Calculated properties

formula & space group & functional & volume [Å³/atom] & experiment \\
\hline
Hg2SSe & P3m1 & PET-MAD-S 1.6 (machine-learned potential) & 28.0 & - \\
MoPt2-type VPt2 & - & DFT-PBE & 14.7 & volume 14.39 Å³/atom (diffraction) \\
BaSrHfPbO6 & Pmmm, no. 47 & MACE-MPA-0 (machine-learned potential) & 15.3 & - \\
TiW3Ge8 & Pm, no. 6 & DFT-PBEsol & 15.7 & - \\
SiO2 & I4_1/amd, no. 141 & BKS (force field) & 8.2 & SiO2 (P3221): volume 12.57 Å³/atom (diffraction) \\
B3 MgTe & - & DFT-PBE & 34.5 & MgTe (P63mc): volume 32.42 Å³/atom (diffraction) \\
Hf2Zr2TaNbN6 & C2, no. 5 & DFT-PBEsol & 11.2 & - \\
NiIr3 & Pm-3m & DFT-PBE & 13.8 & - \\
Si4GeC3 & P-43m, no. 215 & PET-OMat-S (machine-learned potential) & 12.9 & - \\
zinc-blende InSb & F-43m & DFT-PBE & 36.5 & volume 33.98 Å³/atom (diffraction) \\
2H delafossite CuGaO2 & - & PET-OMAD-S (machine-learned potential) & 10.9 & CuGaO2 (R-3m): volume 11.32 Å³/atom (diffraction) \\
ilmenite ZnSnO3 & - & DFT-PBE & 11.9 & - \\